Calculations on Y<sub>5</sub>Cu<sub>2</sub>In (I4/mcm) with r²SCAN yield a principal component of the electric field gradient at the copper site of -3.31 ×10²¹ V/m², a η of the EFG at Cu of 0.84, a magnitude of C<sub>Q</sub>(Cu) of 17.6 MHz, a highest zero-field quadrupole resonance frequency of the Cu nuclei of 9.77 MHz, a principal component of the electric field gradient at the indium site of -4.87 ×10²¹ V/m² and a η of the EFG at In of 0.00.
Calculations on AuRhTe<sub>4</sub> (P2/m) with r2SCAN+rVV10 yield a density of states at the Fermi energy of 0.22 per eV per atom.
Calculations on GdRu<sub>2</sub>Ge<sub>2</sub> (I4/mmm) with r²SCAN yield a site-projected magnetic moment of Gd of 7.11 Bohr magnetons.
Calculations on ScMg<sub>2</sub>Rh (Cmcm) with r²SCAN yield a Sc 3d projected DOS at the Fermi level (states/eV per Sc atom) of 0.89 and a Rh 4d projected DOS at the Fermi level (states/eV per Rh atom) of 0.33.
Calculations on Cu<sub>5</sub>Au<sub>4</sub>Zn (C2/m) with r²SCAN yield a mean atoms-in-molecules (AIM) charge on Cu of 0.26 e, a mean atoms-in-molecules (AIM) charge on Au of -0.46 e and a mean atoms-in-molecules (AIM) charge on Zn of 0.54 e.
Calculations on Ru<sub>2</sub>Si (Pnma) with r²SCAN (remark: metallic, and in good metals electrons carry most of the heat) yield an electronic thermal conductivity LσT at 300 K (Wiedemann–Franz) of 19 W/(m K), a Pugh's ratio B/G of 2.56, a longitudinal sound velocity of 6.60 km s⁻¹, a shear-wave speed c<sub>s</sub> of 3.34 km s⁻¹, a mean sound speed of 3.75 km s⁻¹, a characteristic Debye temperature Θ of 475 K and a minimum lattice thermal conductivity of 1.3 W/(m K).
Calculations on TiFe<sub>2</sub>Pt<sub>8</sub> (C2/m) with r²SCAN yield a site-projected magnetic moment of Ti of -0.23 Bohr magnetons and a site-projected magnetic moment of Fe of 3.42 Bohr magnetons.
With r²SCAN, we obtain for NaTlCaF<sub>6</sub> (P4<sub>2</sub>nm) a cell volume per atom of 15.5 Å^3/atom.
With r²SCAN, we obtain for RbNH2SO3 (Pbca) a principal component of the electric field gradient at the rubidium site of -1.89 ×10²¹ V/m², a η of the EFG at Rb of 0.18, a magnitude of C<sub>Q</sub>(Rb) of 6.11 MHz, a highest zero-field quadrupole resonance frequency of the Rb nuclei of 3.07 MHz, a principal component of the electric field gradient at the nitrogen site of -8.59 ×10²¹ V/m² and a η of the EFG at N of 0.40.
With r²SCAN, we obtain for K<sub>2</sub>Na<sub>2</sub>Gd<sub>4</sub>Nb<sub>2</sub>O<sub>13</sub> (C2/c) an occupation n_3p per K atom of 6.0, a VBM-referenced center of mass of the occupied K 3p partial DOS of -12.54 eV, an occupation n_5d per Gd atom of 1.2, a VBM-referenced center of mass of the occupied Gd 5d partial DOS of -2.25 eV, an occupation n_4f per Gd atom of 7.1 and a VBM-referenced center of mass of the occupied Gd 4f partial DOS of -2.10 eV.
With r2SCAN+U, we obtain for SnW<sub>3</sub>(PO<sub>4</sub>)<sub>6</sub> (P1) a Curie transition temperature of 18 K, a magnetic transition temperature from mean-field theory (MFT) of 29 K, a Curie–Weiss temperature of 23 K, an energy span of the magnon dispersion of 24 meV, a spin-wave exchange stiffness D of 42 meV Å² and a micromagnetic exchange stiffness of 0.14 pJ/m.
With r²SCAN, we obtain for Pd2P2O7 (C2/c) a P–O nearest-neighbor distance of 1.50 Å and a Pd–O nearest-neighbor distance of 2.00 Å.
With r²SCAN, we obtain for Y<sub>4</sub>Ni<sub>3</sub>Pd (Pmm2) a (ρλ)_max (worst transport axis) of 27.7 ×10⁻¹⁶ Ω m².
With r²SCAN, we obtain for Hf<sub>5</sub>ZnIn<sub>4</sub> (P4/mmm) a calculated band-gap energy (incl. SOC) of 0.00 eV.
Calculations on BaMg(CO3)2 (R-3) with r²SCAN yield a cell volume per atom of 12.2 Å^3/atom. In the lab, BaMg(CO3)2 (R32) shows a volume of 12.19 Å³/atom (diffraction).
With r²SCAN, we obtain for Ni<sub>3</sub>RhPt<sub>3</sub> (R-3) a cell volume per atom of 13.3 Å^3/atom.
With r²SCAN, we obtain for Sr<sub>2</sub>Ag<sub>2</sub>RuO<sub>6</sub> (C2/m) a Ru–O nearest-neighbor distance of 1.86 Å, an Ag–O nearest-neighbor distance of 2.05 Å and a Sr–O nearest-neighbor distance of 2.49 Å.
With r²SCAN, we obtain for HfNiPd (Amm2) a volume-normalised absorption cross-section of a small spherical particle in water over 400–700 nm of 13 μm²/μm³ and a volume-normalised absorption cross-section of a small spherical particle in water over 700–1350 nm of 5.1 μm²/μm³.
Calculations on ZrAsP (Pnma) with r²SCAN yield a volume-normalised absorption cross-section of a small spherical particle in water over 400–700 nm of 7.3 μm²/μm³ and a volume-normalised absorption cross-section of a small spherical particle in water over 700–1350 nm of 3.5 μm²/μm³.
Calculations on Rb2Y2Te3Se (P3m1) with r2SCAN shifted to the HSE06 gap + SOC yield a n<sub>o</sub>(589 nm) of 2.78 and a refractive index n<sub>c</sub> at 589 nm of 2.54.
With r²SCAN, we obtain for V<sub>12</sub>Si<sub>3</sub>As (Pmmm) a C<sub>44</sub> of 77.3 GPa, a C<sub>55</sub> of 78.8 GPa and a C<sub>66</sub> of 86.4 GPa.
With r²SCAN, we obtain for Ti8NiPd3 (P4/mmm) a cell volume per atom of 15.6 Å^3/atom.
Calculations on Cu2SnP (Pmmn) with r²SCAN yield a mean Bader atomic volume of copper of 12.4 Å3, a mean Bader atomic volume of tin of 22.2 Å3 and a mean Bader atomic volume of phosphorus of 18.1 Å3.
With r²SCAN, we obtain for Fe5Ga3Sn2 (Cmcm) a magnetic moment per atom of 1.18 μ_B/atom.